Simulation summary

Q: What does DFT-PBEsol give for monoclinic Ni₃Sn₂Bi₂ [Cm] (-3% biaxial strain in (010), no Poisson relaxation)?
A: The calculated band gap is 0.00 eV.

Experiment gives ScCu (Pm-3m) a volume of 17.26 Å³/atom (diffraction).
Task: estimate the optB88-vdW result for B2 ScCu.
Answer: volume 17.0 Å³ per atom